With DFT-r2SCAN, we obtain for Cd5S4Te (I-4m2) a volume of 27.2 Å³/atom.
With rVV10, we obtain for BiScSeTe2 (R-3m) a volume of 31.4 Å³/atom.
With DFT-r2SCAN, we obtain for Sc3InN4 (Pmmm) (-2.4% biaxial strain in the (010) plane) a volume of 11.4 Å³/atom.
With DFT-PBEsol, we obtain for Mn2Al (I4/mcm) (remark: not the ground state; doubtful) a volume of 12.1 Å³/atom.
With DFT-r2SCAN, we obtain for In3AsS3 (Cm) a volume of 28.1 Å³/atom.
With SOGGA, we obtain for Sc2CuGa3 (P3m1) a volume of 16.7 Å³/atom.
With r2SCANh, we obtain for ordered In0.6Ga0.4P0.6As0.4 (Imm2) a volume of 24.3 Å³/atom.
With rev-vdW-DF2, we obtain for Zr2CSb (P63/mmc) a volume of 17.9 Å³/atom.
With SevenNet-0 (machine-learned potential), we obtain for InSn (P-1) (remark: doubtful) a volume of 27.8 Å³/atom.
Calculations on In2PdNi (P4/mmm) with DFT-r2SCAN yield a volume of 16.4 Å³/atom.
With DFT (LDA), we obtain for CuC2P3 (Cmcm) a volume of 14.5 Å³/atom.
With DFT-PBEsol, we obtain for Na2Al2P2S (C2/m) a volume of 21.2 Å³/atom.
With DFT-HSE06, we obtain for B2Al3P3Sb2 (R3m) a volume of 19.8 Å³/atom.
With PET-OMat-S (machine-learned potential), we obtain for GaN (-1.2% axial strain in the [1-100] direction) a volume of 11.7 Å³/atom. Measurements on unstrained GaN (P63mc) find a volume of 11.52 Å³/atom (diffraction).
Calculations on MnInAl (P4_2/mmc) with DFT-HSE06 (remark: not the ground state; doubtful) yield a volume of 21.1 Å³/atom.
With r2SCAN+D4, we obtain for LaO (I-43m) a volume of 25.9 Å³/atom.
With vdW-DF, we obtain for W6B3C (Amm2) a volume of 12.0 Å³/atom.
With SCAN+rVV10, we obtain for Nb2Os (P-3m1) a volume of 16.2 Å³/atom.
Calculations on AlB4N5 (R3m) (at 15 GPa) with DFT-r2SCAN yield a volume of 6.5 Å³/atom.
With r2SCAN+SOC, we obtain for Au3Si (Cmmm) a volume of 17.1 Å³/atom.
Calculations on ZnSc2GeO6 (P-3m1) with MACE-MPA-0+D3(BJ) (machine-learned potential) yield a volume of 12.5 Å³/atom.
Calculations on MgHfN2 (I4_1/amd) with DFT-PBEsol yield a volume of 11.0 Å³/atom.
With HSE12s, we obtain for ordered NbAs0.125P0.875 (Cmm2) (+0.8% biaxial strain parallel to (010)) a volume of 15.9 Å³/atom.
With DFT-r2SCAN, we obtain for CaRh3Ga2 (P6/mmm) a volume of 17.1 Å³/atom.
Calculations on BaLaCuO4 (I4mm) (+3% biaxial strain in the (001) plane) with MACE-MPA-0 (machine-learned potential) yield a volume of 14.7 Å³/atom.
With BEEF-vdW, we obtain for ZrPtS2Se2 (Pm) a volume of 24.2 Å³/atom.
Calculations on BaGaSb (P3m1) with DFT (LDA) yield a volume of 30.1 Å³/atom.
Calculations on Zn2SnO4 (I-42m) with DFT-r2SCAN yield a volume of 14.3 Å³/atom.
Calculations on AgZrTa (Cmme) with EAM (force field) (remark: doubtful: it relaxed to a cell whose proportions differ from the given one's by over 8%) yield a volume of 19.6 Å³/atom.
With DFT-r2SCAN, we obtain for SrCu2O2 (I4_1/amd) (-1% axial strain in the [001] direction) a volume of 14.6 Å³/atom.
Calculations on orthorhombic Cu2GeSe3 (Imm2) with DFT-HSE06 yield a volume of 21.9 Å³/atom. In the lab, Cu2GeSe3 (Cc) shows a volume of 21.48 Å³/atom (293 K, diffraction).
Calculations on PbGe2SeTe2 (P3m1) with r2SCAN+rVV10 yield a volume of 28.0 Å³/atom.